rev-vdW-DF2 run on BN, two-dimensional crystal, double layer, 180° relative rotation, N facing a hollow of the other layer finished: calculated direct band gap = 4.099 eV
MS2 run on BiSbSe3, two-dimensional crystal (remark: doubtful) finished: electron affinity = 4.90 eV
GGA-PBE run on ordered Si0.5Ge0.5 (space group No. 51), superlattice with a 4 + 4 repeat finished: mean atomic volume = 22.0 A^3/atom
GGA-PBEsol run on MoSe2, two-dimensional crystal, bilayer, parallel stacking, Se over Mo finished: calculated energy band gap = 1.07 eV
r2SCAN+SOC run on CsCl-type RbBr finished: mean atomic volume = 35.2 A^3/atom; vs experimental value: RbBr (Fm-3m): volume 40.65 Å³/atom (diffraction)
GGA-PBE run on Cu6GaSn (space group No. 164), superlattice with a 2 + 2 repeat finished: DOS within ~0.4 eV of EF = 0.300 states/eV per atom
PBE+D3(BJ) run on PtPdTe2Se2 (space group No. 10), superlattice with a 1 + 1 repeat finished: formation energy per atom = -0.33 eV atom⁻¹
GGA-PBE run on MnP-type PtGe finished: mean atomic volume = 16.8 A^3/atom; vs experimental value: volume 16.08 Å³/atom (diffraction)
PBE+D3(BJ) run on SnS2, two-dimensional crystal, 2L, θ = 0°, S aligned over a deeper S atom finished: IP = 6.72 eV
GGA-PBE run on RbLaZr2O6 (space group No. 38) finished: lattice parameter a = 8.388 angstrom, lattice parameter b = 5.887 angstrom, lattice parameter c = 5.945 angstrom, mass per unit volume = 5.688 g/cm3, mean nearest-neighbour distance = 2.204 angstrom, average distance between Zr and its 6 nearest neighbours = 2.110 angstrom
GGA-PBEsol run on TaCo3 (space group No. 139) finished: mass per unit volume = 12.64 g/cm3, mean nearest-neighbour distance = 2.545 angstrom, lattice parameter a = 3.600 angstrom, lattice parameter c = 7.254 angstrom, average distance between Ta and its 12 nearest neighbours = 2.552 angstrom; vs experimental value: TaCo3 (α, Cu3Au type, Pm-3m): density 12.25 g/cm³ (X-ray density, metastable phase, X-ray diffraction)
PBE+D3(BJ) run on Mg4S2TeSe (space group No. 160), superlattice with a 1 + 1 repeat (remark: doubtful: it includes the strain energy of another functional's geometry) finished: formation energy per atom = -1.22 eV atom⁻¹
GGA-PBE run on InGa2N3 (space group No. 44) finished: CBM effective mass = 0.07 m₀
PBE+D3(BJ) run on SbGaSe2S, two-dimensional crystal, 2L, θ = 180°, Se atop Sb finished: calculated energy band gap = 0.45 eV
r²SCAN run on BaSrMn2O6 (space group No. 164), superlattice with a 2 + 2 repeat (remark: not the ground state) finished: net spin moment = 0.60 μB/atom
EAM (force field) run on Co2PdPtNi4 (space group No. 10), superlattice with a 1 + 1 repeat finished: mean atomic volume = 11.9 A^3/atom
PET-OMAD-S (machine-learned potential) run on Ag2CuAl (space group P4/mmm) finished: elastic stiffness coefficient c44 = 57.86 GPa, highest Γ-point phonon frequency of the simulation cell = 255.3 cm⁻¹, ν_VRH = 0.364, speed of sound (longitudinal, polycrystalline) = 4.415 km s⁻¹, transverse sound velocity vt of the polycrystalline aggregate = 2.043 km s⁻¹, elastic-constant Debye temperature TD = 278.8 K
PW91 run on FePt2Ni (space group No. 123) finished: net spin moment = 1.22 μB/atom
WC run on Sc2InN3 (space group No. 71) (remark: doubtful: it includes the strain energy of another functional's geometry) finished: formation energy per atom = -1.52 eV atom⁻¹
PET-OMAD-S (machine-learned potential) run on Al2Ga2P3N (space group No. 8), superlattice with a 2 + 2 repeat finished: mean atomic volume = 18.2 A^3/atom
GFN1-xTB (tight binding) run on ordered AlAs0.5P0.5 (space group No. 59), superlattice with a 4 + 4 repeat finished: mean atomic volume = 16.8 A^3/atom
GGA-PBE run on infinite-layer CaCoO2 (space group No. 123) finished: formation energy per atom = -1.87 eV atom⁻¹
GGA-PBEsol run on BAlSb2 (space group No. 156) finished: DOS within ~0.4 eV of EF = 0.131 states/eV per atom
LDA (VWN) run on ZrTe2, sheet, two layers, turned 180°, Te over Te finished: DOS within ~0.2 eV of EF = 0.315 states/eV per atom
PBE+D3(BJ) run on Cs2MgCdBr6 (space group No. 187), superlattice with a 2 + 2 repeat finished: calculated energy band gap = 3.30 eV
GGA-PBEsol run on MgZnSnSiO6 (space group No. 146), superlattice with a 1 + 1 repeat finished: mass per unit volume = 5.603 g/cm3, mean nearest-neighbour distance = 1.872 angstrom, lattice parameter a = 5.049 angstrom, lattice parameter c = 13.39 angstrom, average distance between Zn and its 3 nearest neighbours = 2.001 angstrom, average distance between Mg and its 3 nearest neighbours = 1.987 angstrom
WC run on PtPdSi (space group No. 119) finished: DOS within ~0.4 eV of EF = 0.415 states/eV per atom
HSE06@PBE run on BiSbTe3, two-dimensional crystal, bilayer, 180° twist, Te on top of Te (remark: doubtful) finished: electron affinity = 4.10 eV
optB88-vdW run on Mo2TeSSe2 (space group R3m), 1 + 1 superlattice finished: formation energy per atom = -0.59 eV atom⁻¹
r²SCAN run on Pd2GeSi (space group Pmn21) finished: DOS within ~0.4 eV of EF = 0.265 states/eV per atom
PBE+D3(BJ) run on ZrTiBr2, sheet, two layers, parallel, Br over a hollow (remark: doubtful) finished: electron work function = 4.11 eV
GGA-PBEsol run on ordered Ba0.5Sr0.5O2 (space group No. 12), superlattice with a 2 + 2 repeat finished: mean atomic volume = 19.1 A^3/atom